HSE06 predicts that monoclinic Ca2(O2)F2 in No. 12 has a theoretical band-gap energy of 5.85 eV.
r2SCAN gives cubic Y3InO6 in No. 206 a theoretical band-gap energy of 2.99 eV. When Y1.5In0.5O3 (alloy, Ia-3) is measured, the band gap is 4.7 eV (film, UV-vis transmission).
HSE06 gives monoclinic tristrontium tungstate (Sr3WO6) in No. 14 a theoretical band-gap energy of 4.55 eV.
r2SCAN predicts that orthorhombic Mn3FeGe2 in No. 72 has a theoretical band-gap energy of 0.00 eV.
PBEsol predicts that monoclinic Sc5O2 in No. 12 has a theoretical band-gap energy of 0.00 eV.
TASK gives trigonal aluminum orthoarsenate (AlAsO4) in No. 152 a theoretical band-gap energy of 6.47 eV.
G0W0 with spin-orbit coupling predicts that rhombohedral Zn3Al2S6 in No. 146 has a theoretical band-gap energy of 4.28 eV.
r2SCAN predicts that orthorhombic Ca5Ga2As6 in No. 55 has a theoretical band-gap energy of 0.38 eV.
r2SCAN predicts that rhombohedral Y4Mg3O9 in No. 155 has a theoretical band-gap energy of 4.27 eV.
r2SCAN predicts that orthorhombic CaCd2 in No. 74 has a theoretical band-gap energy of 0.00 eV.
HSE06 predicts that orthorhombic calcium ethanedioate (CaC2O4) in No. 53 has a theoretical band-gap energy of 4.91 eV.
HSE06 gives triclinic LiGeTe2 in No. 2 a theoretical band-gap energy of 1.09 eV.